{"formula": "C3H12InN", "sg": "R3m, no. 160", "xc": "r2SCAN+D3(BJ)", "remark": "doubtful: it relaxed to a cell whose proportions differ from the given one's by over 8%", "electron effective mass [m_0]": 3.18}
{"formula": "AlBa2Zn", "sg": "Imm2, no. 44", "xc": "MACE-MPA-0 (machine-learned potential)", "remark": "without LO-TO splitting", "highest phonon wavenumber at q = 0 (without LO–TO splitting) [cm^-1]": 212}
{"formula": "GaLaSn", "sg": "P6/mmm, no. 191", "xc": "v2-sregTM", "computed E_gap [eV]": 0.0}
{"formula": "CuInSn6", "sg": "R-3, no. 148", "xc": "r²SCAN", "remark": "doubtful: it relaxed to a cell whose proportions differ from the given one's by over 8%; without LO-TO splitting", "highest phonon wavenumber at q = 0 (without LO–TO splitting) [cm^-1]": 189}
{"formula": "Cl4H2Pb2", "sg": "P21/c, no. 14", "xc": "LDA", "electron effective mass [m_0]": 1.04}
{"formula": "Cr3GeP", "sg": "Cmcm, no. 63", "xc": "SevenNet-0 (machine-learned potential)", "arithmetic mean of the Voigt and Reuss shear moduli [GPa]": 35.79, "E_Hill [GPa]": 99.82, "polycrystalline Poisson's ratio ν (Hill average)": 0.394, "speed of sound (longitudinal, polycrystalline) [km s⁻¹]": 5.681, "isotropic aggregate V_S [km s⁻¹]": 2.373, "Debye temperature Θ_D from the average sound velocity [K]": 335.1}
{"formula": "beta-krypton difluoride", "case": "P = 1 GPa", "xc": "mTASK", "computed smallest direct gap [eV]": 4.712}
{"formula": "silicon carbide (SiC)", "sg": "P3m1, no. 156", "case": "under +0.75% shear between [11-20] and [0001]", "xc": "LDA", "computed E_gap [eV]": 1.7, "experimental value": "unstrained SiC (3C): band gap 2.3 eV (indirect; same value listed for 0 K and room temperature)"}
{"formula": "C7H7NO3Te", "sg": "P-1, no. 2", "xc": "N12", "remark": "doubtful", "electron effective mass [m_0]": 3.47}
{"formula": "Cl6PdRa", "sg": "R-3m, no. 166", "xc": "GGA-PBEsol", "min. optical phonon freq. at Γ (imag. as negative) [cm^-1]": -44.31}
{"formula": "B2Cr2Pt", "sg": "Immm, no. 71", "xc": "RPA@r2SCAN", "remark": "not the ground state; doubtful", "enthalpy of formation [eV per atom]": -0.2}
{"formula": "CoPt2Sc3", "sg": "P4/mmm, no. 123", "case": "P = 4 GPa", "xc": "r2SCAN-L", "remark": "doubtful", "net magnetization [Bohr magnetons per atom]": 0.1}
{"formula": "AlCoV", "sg": "I4mm, no. 107", "xc": "HSE", "computed E_gap [eV]": 0.0}
{"formula": "IrO6Ru2", "sg": "P-3m1, no. 164", "case": "+0.8% (0001) biaxial strain", "xc": "HSEsol+SOC", "computed E_gap [eV]": 0.0}
{"formula": "CoNi4Pd3", "sg": "Cmmm, no. 65", "xc": "HSE", "enthalpy of formation [eV per atom]": -0.2}
{"formula": "MoNb2O8", "sg": "Cmm2, no. 35", "xc": "r²SCAN", "cell volume per atom [A^3/atom]": 14}
{"formula": "CdAuF5", "sg": "P-1", "case": "on the lattice of CaAuF5", "xc": "GGA-PBEsol", "nearest-neighbor distance averaged over all atoms [Å]": 1.992, "avg. NN distance at the Cd site (6 neighbors) [Å]": 2.250}
{"formula": "AuCr2N", "sg": "Pmmn, no. 59", "xc": "HSE", "remark": "not the ground state; doubtful: it includes the strain energy of another functional's geometry", "enthalpy of formation [eV per atom]": 0.5}
{"formula": "C7H6ClN3O4S2", "sg": "P1, no. 1", "case": "ε_biax = +1.5% in the (001) plane, all other strains zero", "xc": "LDA", "remark": "doubtful", "electron effective mass [m_0]": 5.97}
{"formula": "C14H18Ag2Cl4N2", "sg": "C2/m, no. 12", "case": "-3% (001) biaxial strain", "xc": "HSE06+D3", "cell volume per atom [A^3/atom]": 11}
{"formula": "ordered Ba0.5Sr0.5MgSi", "sg": "P4mm, no. 99", "case": "uniaxial strain ∥ [100]: -1.2%", "xc": "HSE", "computed E_gap [eV]": 0.0}
{"formula": "CrH5Ti", "sg": "Immm, no. 71", "xc": "HSE", "net magnetization [Bohr magnetons per atom]": 0.4}
{"formula": "InTe", "sg": "Fm-3m", "xc": "BEEF-vdW", "cell volume per atom [A^3/atom]": 32, "experimental value": "volume 29.22 Å³/atom (diffraction)"}
{"formula": "In4Sb2Se9", "sg": "Cm, no. 8", "xc": "PET-OMAD-S+D3(BJ) (machine-learned potential)", "incompressibility [GPa]": 48}
{"formula": "zinc-blende beryllium telluride", "case": "+1.6% (111) biaxial strain", "xc": "r²SCAN", "directionally averaged hole effective mass (harmonic mean) [m_0]": 0.298, "strain-induced change in total energy [meV per atom]": 5.021, "avg. in-plane stress (+ = tension) [GPa]": 2.157}
{"formula": "ordered Hg0.4Cd0.6Se0.6Te0.4", "sg": "R3m, no. 160", "xc": "PET-OMat-S (machine-learned potential)", "remark": "without LO-TO splitting", "highest phonon wavenumber at q = 0 (without LO–TO splitting) [cm^-1]": 171}
{"formula": "FePt4Ni4", "sg": "I4/mmm", "case": "-2.4% uniaxial strain along [100]", "xc": "vdW-DF2", "electronic density of states near the Fermi level (within about 0.2 eV) [states/eV per atom]": 0.967, "spin polarization around the Fermi energy [%]": -19.45, "largest single-site spin moment (m_max) [Bohr magnetons]": 2.834}
{"formula": "ordered InTe0.25S0.75", "sg": "P21, no. 4", "xc": "vdW-DF-C09", "electron effective mass [m_0]": 0.40}
{"formula": "ordered Rb0.5K2Li0.5As", "sg": "R-3m, no. 166", "xc": "r²SCAN", "computed smallest direct gap [eV]": 1.149}
{"formula": "Bi12HfO20", "sg": "I23, no. 197", "case": "ε_biax = +3.6% in the (001) plane, all other strains zero", "xc": "HSE", "computed smallest direct gap [eV]": 3.829}
{"formula": "HfPd6Ag", "sg": "Cmmm", "case": "Cmmm order", "xc": "r²SCAN", "enthalpy of formation [eV per atom]": -0.5}
{"formula": "BiCo2MgO6", "sg": "R3, no. 146", "case": "-3% (0001) biaxial strain", "xc": "PET-OMAD-S (machine-learned potential)", "strain-induced change in total energy [meV per atom]": 19.97, "avg. in-plane stress (+ = tension) [GPa]": -10.70}